Simulation summary

Compound; Symmetry; Functional; net spin moment [μB per atom]; expt.
CoLi2H7; Fmm2, no. 42; DFT (r2SCAN); 0.00; -
NiAs-type SnIr; -; DFT (PBE); 0.00; -
CoLiPO4; Cmcm, no. 63; r²SCAN+U; 0.00; CoLiPO4 (olivine, orthorhombic, Pnma): saturation moment per atom = 0.5143 μB (along b, pulsed-field magnetization)
CaBa2PoO6; P1, no. 1; r²SCANh; 0.00; -
CaSiF6; Fm-3m, no. 225; DFT (r2SCAN); 0.00; -
urea (CH4ON2); P-421m; DFT (PBE); 0.00; -
OsRe3N; P-3m1, no. 164; DFT (r2SCAN); 0.00; -
TlZrB; P63/mmc, no. 194; DFT (r2SCAN); 0.00; -